Calculated properties

GGA-PBEsol predicts that Si (C2/m, no. 12) (remark: without LO-TO splitting) has a highest Γ-point phonon frequency of 532 cm-1. In experiments on Si (diamond cubic, Fd-3m), the highest zone-centre phonon is 520 cm⁻¹ (single crystal, micro-Raman).
r²SCAN gives TiSe2 (P21/c, no. 14) (remark: without LO-TO splitting) a highest Γ-point phonon frequency of 282 cm-1.
HSE predicts that LaScNi2Sn2 (P-3m1) (remark: without LO-TO splitting) has a highest Γ-point phonon frequency of 233 cm-1.
r²SCAN gives Ba2BiNbO6 (C2/m, no. 12) (ε = +1.6% along [001], all other strain components zero) (remark: without LO-TO splitting) a highest Γ-point phonon frequency of 736 cm-1.
HSE gives Ba3SrZn2Bi2Sb2 (Pm) (remark: without LO-TO splitting) a highest Γ-point phonon frequency of 189 cm-1.
r²SCAN predicts that ordered In0.5Ga0.5P0.5Sb0.5 (R3m, no. 160) (remark: without LO-TO splitting) has a highest Γ-point phonon frequency of 310 cm-1.
GGA-PBEsol gives LiAlSn2O6 (R3, no. 146) (remark: without LO-TO splitting) a highest Γ-point phonon frequency of 690 cm-1.
GGA-PBEsol gives Na2PbSnCl6 (R3, no. 146) (uniaxially strained by -2% along [0001]) (remark: without LO-TO splitting) a highest Γ-point phonon frequency of 227 cm-1.